Calculated properties

crystal; space group; system; method; remark; volume per atom [Å³/atom]; lab value
ordered NbAs₀.₇₅P₀.₂₅; C2; (010) biaxial strain, ε = -1.6%; PET-MAD-S 1.6+D3(BJ) (machine-learned potential); -; 16.6; -
Ni4FeRu3; R-3m; at 7.5 GPa; CHGNet 0.3.0 (machine-learned potential); -; 11.7; -
LiMg₇; P6̄m2; (0001) biaxial strain, ε = -0.5%; MEAM (force field); -; 22.6; -
PbZnSeTe; R3m; -; GGA-PBEsol; -; 25.4; -
indium monobismuthide; Pmmn; (001) biaxial strain, ε = -1%; PET-OMAD-S (machine-learned potential); -; 28.6; unstrained InBi (P4/nmm): volume 29.88 Å³/atom (diffraction)
cubic perovskite BZO; -; (001) biaxial strain, ε = -1.5%; AM05; -; 14.4; unstrained BaZrO3 (Pm-3m): volume 14.73 Å³/atom (diffraction)
ordered Hf₀.₅Ti₀.₅Si; Pmc2₁; (001) biaxial strain, ε = +0.75%; CHGNet 0.3.0 (machine-learned potential); -; 16.2; -
Ba₂SrSn₃O₉; Cmmm; -; GGA-PBEsol; -; 13.8; -
CsCl-type HgMn; -; +0.5% strain applied along the [001] axis; PET-OMat-S (machine-learned potential); -; 18.5; unstrained HgMn (Pm-3m): volume 18.38 Å³/atom (diffraction)
Zn3HgS4; P3m1; -; PET-OMat-S (machine-learned potential); -; 21.8; -
YScTa₂O₈; P2; (001) biaxial strain, ε = -0.8%; SevenNet-l3i5 (machine-learned potential); -; 12.5; -
La₃In; P6₃/mmc; (101̄0) biaxial strain, ε = -1.2%; GGA-PBEsol; -; 30.4; unstrained La3In (Pm-3m): volume 32.88 Å³/atom (diffraction)
SnSiO4; I41md; -; GGA-PBEsol; -; 10.0; -
ordered In₀.₅Ga₀.₅N; P3m1; -; vdW-DF; -; 14.7; -
Ba₂Zr₆BCl₁₇; I4/m; -; GGA-PBEsol; -; 24.8; volume 25.01 Å³/atom (diffraction)
GaVS₂Se₂; P2/m; -; PBE+D3(BJ); -; 19.2; -
fcc nickel; -; (001) biaxial strain, ε = -1.5%; SevenNet-0 (machine-learned potential); -; 10.6; unstrained Ni (Fm-3m): volume 10.94 Å³/atom (diffraction)
GeSi7; R3m; -3% uniaxial strain along [0001]; GGA-PBEsol; -; 20.0; -
Hg₄Sn₂S₅Te; P3m1; -; GGA-PBE; -; 23.7; -
Co2Ni3Cu3; P4mm; -; EAM (force field); -; 11.3; -
copper gallium selenide; P6₃/mmc; -; GGA-PBEsol; -; 22.5; CuGaSe2 (I-42d): volume 21.76 Å³/atom (293 K, diffraction)
La₂Ni₂I; P6̄m2; (112̄0) biaxial strain, ε = -1.5%; GGA-PBEsol; -; 24.6; -
Ba₂BiNbO₆; Amm2; at a pressure of 2.5 GPa; MACE-MPA-0 (machine-learned potential); -; 16.7; -
SiGe; Amm2; -; r²SCAN; -; 21.5; -
LaKO₂; R3̄m; at a pressure of 10 GPa; PET-OMat-S (machine-learned potential); -; 19.9; LaKO2 (R-3m) at ambient pressure: volume 18.49 Å³/atom (diffraction)
vanadium(IV) sulfide; P3̄m1; -; DFT-LDA; -; 15.4; -
NaBeAs; P63/mmc; started as P63/mmc; PET-MAD-S 1.6 (machine-learned potential); -; 18.7; volume 18.85 Å³/atom (diffraction)
CoCu; P6₃/mmc; +0.8% strain applied along the [11̄00] axis; GGA-PBEsol; -; 10.9; -
In; I4/mmm; -; PET-MAD-S 1.6 (machine-learned potential); -; 26.0; volume 26.02 Å³/atom (diffraction)
LaCeCu₂Sn₂; P3̄m1; (112̄0) biaxial strain, ε = +3%; MACE-MPA-0 (machine-learned potential); -; 25.4; -
anatase (titania); -; (001) biaxial strain, ε = +1%; PET-MAD-S 1.6+D3(BJ) (machine-learned potential); -; 11.3; unstrained TiO2 (I41/amd): volume 11.35 Å³/atom (298 K, diffraction)
Co4Cu3Al7; P3m1; -1.6% uniaxial strain along [11-20]; EAM (force field); doubtful: it relaxed to a cell whose proportions differ from the given one's by over 8%; 13.8; -